r2SCAN+rVV10 predicts that SnSiO4 (P2) has a volume of 14.2 Å³/atom.
r2SCAN predicts that La4Si3O12 (R-3m) has a volume of 10.9 Å³/atom.
PBE gives Ga4As3P (P-43m) a volume of 23.0 Å³/atom.
PBEsol+D3 predicts that LiAg3O2 (Ibam) has a volume of 13.3 Å³/atom. Measurements on LiAg3O2 (Ibam) find a volume of 14.10 Å³/atom (diffraction).
PET-MAD-S 1.6 (machine-learned potential) predicts that ScAl2Ga3As6 (P31m) has a volume of 23.9 Å³/atom.
PBEsol gives M'-YTaO4 (P2/c) a volume of 12.1 Å³/atom. Experiment gives it a volume of 12.25 Å³/atom (diffraction).
Stillinger-Weber (force field) predicts that Zn2SeTe (P3m1) has a volume of 25.6 Å³/atom.
SevenNet-l3i5 (machine-learned potential) gives zinc blende SiGe a volume of 21.9 Å³/atom.
MACE-MPA-0 (machine-learned potential) predicts that B20 MnSi (P213) has a volume of 11.8 Å³/atom. As measured, it has a volume of 11.84 Å³/atom (diffraction).
PBEsol predicts that AlIn2GaO6 (R3) has a volume of 10.9 Å³/atom.
PET-OMAD-S (machine-learned potential) predicts that AlGaSb2 (P-4m2) has a volume of 28.8 Å³/atom.
PBEsol gives cadmium zirconate (R32) a volume of 13.2 Å³/atom.
rev-vdW-DF2 predicts that CdCl2-type cobalt chloride has a volume of 19.9 Å³/atom. When it is measured, the volume is 21.09 Å³/atom (diffraction).
PBE predicts that AlGa3SbAs3 (R3m) has a volume of 25.3 Å³/atom.
PBEsol gives Al6As2PSb3 (P31m) a volume of 25.5 Å³/atom.
PET-OMAD-S (machine-learned potential) gives HfZr2Ti3N6 (C2/m) a volume of 10.6 Å³/atom.
PET-OMat-S (machine-learned potential) gives Pd2Au3 (C2/m) a volume of 16.8 Å³/atom.
PBEsol predicts that YSc3B8 (P6/mmm) has a volume of 10.4 Å³/atom.
PBEsol predicts that Nb5V2 (C2/m) has a volume of 16.3 Å³/atom.
PET-OMat-S (machine-learned potential) predicts that RhCoAl2 (P4/mmm) has a volume of 12.6 Å³/atom.
PBEsol predicts that RuIrPtNiAl4 (Pmmm) has a volume of 13.1 Å³/atom.
r2SCAN gives Pd2SiGe (Pmc21) a volume of 15.5 Å³/atom.
vdW-DF predicts that Li2ScSbS4 (C2/m) has a volume of 20.4 Å³/atom.
MACE-MPA-0 (machine-learned potential) gives Ca4HfZr3S12 (Pm) a volume of 22.0 Å³/atom.
PET-MAD-S 1.6 (machine-learned potential) predicts that PtAuSn8 (C222) has a volume of 24.8 Å³/atom.
PET-OMat-S (machine-learned potential) gives AlInGa6P2As6 (Cm) a volume of 23.7 Å³/atom.
CHGNet 0.3.0 (machine-learned potential) predicts that B2 YAu (Pm-3m) has a volume of 23.6 Å³/atom. Measurements on YAu (Pm-3m) find a volume of 22.54 Å³/atom (diffraction).
PBE predicts that gold (Im-3m) has a volume of 18.0 Å³/atom. When Au (Fm-3m) is measured, the volume is 16.88 Å³/atom (293 K, diffraction).
MACE-MPA-0 (machine-learned potential) gives lanthanum aluminate (Imma) a volume of 11.2 Å³/atom. Experiment gives LaAlO3 (Pm-3m) a volume of 11.08 Å³/atom (diffraction).
MACE-MPA-0 (machine-learned potential) gives Ta2NbN5 (Cmc21) a volume of 13.0 Å³/atom.
PET-MAD-S 1.6 (machine-learned potential) predicts that WMoSO3 (Amm2) has a volume of 12.8 Å³/atom.
PET-OMAD-S (machine-learned potential) gives Ba3Sr (Fm-3m) a volume of 56.2 Å³/atom.